Calculated properties

Q: What does HSE06@PBE give for Pd3Nb2Se8 in Pbam (-3.6% uniaxial strain along [100]) (remark: doubtful: the k-points may have missed a band edge, or a crossing of bands)?
A: The calculated band gap is 0.95 eV.

Q: What does HSE06@PBE give for Al4GaP4Sb in Cm (-1.5% biaxial strain in the (001) plane)?
A: The calculated band gap is 1.18 eV.

Task: estimate the GW (G₀W₀@PBEsol) result for tetragonal BAlN<sub>2</sub> in No. 115 (under biaxial strain of -1.5% in the (001) plane, other dimensions fixed).
Answer: calculated band gap 4.61 eV

Q: What does GW (G₀W₀@PBE) give for tetragonal hafnium oxide HfO<sub>2</sub> in No. 137?
A: The calculated band gap is 6.17 eV.
Measurements on HfO2 (monoclinic, P21/c) find a band gap of 5.8 eV.

Q: What does GGA-PBEsol give for La2TiFeO6 in R-3?
A: The calculated band gap is 0.00 eV.

Task: estimate the LDA (VWN) result for hexagonal La-Pd-Ga compound LaPd<sub>2</sub>Ga<sub>3</sub> in No. 191 (+2.4% (10-10) biaxial strain).
Answer: calculated band gap 0.00 eV

Task: estimate the HSE06@PBE result for W2MoO9 in P-3m1 (+1.6% uniaxial strain along [0001]).
Answer: calculated band gap 1.92 eV

Task: estimate the HSE06@PBE result for triclinic Sb<sub>4</sub>SeTe<sub>5</sub> in No. 1.
Answer: calculated band gap 0.34 eV

Task: estimate the GGA-PBE result for trigonal tungsten molybdenum nitride W<sub>3</sub>Mo<sub>5</sub>N<sub>8</sub> in No. 156 (+1% (0001) biaxial strain).
Answer: calculated band gap 0.00 eV

Q: What does HSEsol give for MoCrO5S in Pm (-0.5% biaxial strain in the (001) plane)?
A: The calculated band gap is 2.15 eV.

Task: estimate the LDA result for InAlN2 in P3m1.
Answer: calculated band gap 1.17 eV
Experiment gives Al0.5In0.5N (alloy, wurtzite, P63mc) an optical gap of 2.56 eV (film, sputtered on sapphire, degenerate n-type 10^20-10^21 cm-3, Burstein-Moss shifted).

Q: What does GGA-PBEsol give for rhombohedral SnPbSSe in No. 160 (under biaxial strain of +2% in the (0001) plane, other dimensions fixed)?
A: The calculated band gap is 0.00 eV.

Task: estimate the GW (G₀W₀@PBE) result for NaZnHCl2 in Pmmm.
Answer: calculated band gap 4.10 eV

Task: estimate the optB88-vdW result for trigonal Cd<sub>3</sub>HgS<sub>3</sub>Se in No. 156 (remark: doubtful: the gap is so narrow that the bands may be crossed or inverted).
Answer: calculated band gap 0.14 eV

Task: estimate the GGA-PBE result for trigonal SnSi<sub>3</sub>O<sub>8</sub> in No. 156.
Answer: calculated band gap 3.06 eV

Q: What does HSE06@PBE give for cubic lithium tantalum oxide LiTaO<sub>3</sub> in No. 221?
A: The calculated band gap is 4.12 eV.
In experiments on LiTaO3 (R3c), the band gap is 4.5 eV (UV absorption edge).

Q: What does PBE0 give for orthorhombic zirconium oxide ZrO<sub>2</sub> in No. 68 (with the lattice vectors of TiO<sub>2</sub>)?
A: The calculated band gap is 6.37 eV.
In the lab, ZrO2 (phase not stated) shows a band gap of 5.8 eV (gate oxide).

Task: estimate the HSE result for 4H-SnSe2 in P63mc.
Answer: calculated band gap 0.70 eV
Experiment gives SnSe2 (phase not stated) a band gap of 1.0 eV (single crystal, indirect, forbidden transitions, optical absorption).

Task: estimate the HSEsol result for NbVO5 in Cm (+1.6% biaxial strain in the (001) plane).
Answer: calculated band gap 2.96 eV

Q: What does GGA-PBEsol give for hexagonal platinum germanide Pt<sub>2</sub>Ge in No. 194 (under an applied pressure of 20 GPa)?
A: The calculated band gap is 0.00 eV.

Task: estimate the GGA-PBEsol result for trigonal GeTiO<sub>4</sub> in No. 150 (with the lattice vectors of GeSiO<sub>4</sub>).
Answer: calculated band gap 3.49 eV

Q: What does PBE0 give for cubic magnesium oxide MgO in No. 223 (under biaxial strain of -3% in the (001) plane, other dimensions fixed)?
A: The calculated band gap is 5.18 eV.
When unstrained MgO (Fm-3m) is measured, the band gap is 7.8 eV.

Task: estimate the HSE result for a sheet of InOCl (ε<sub>biax</sub> = +2.4% in plane).
Answer: calculated band gap 3.80 eV

Task: estimate the PBE0@PBE result for monoclinic Cs<sub>3</sub>BrI<sub>2</sub> in No. 12.
Answer: calculated band gap 5.71 eV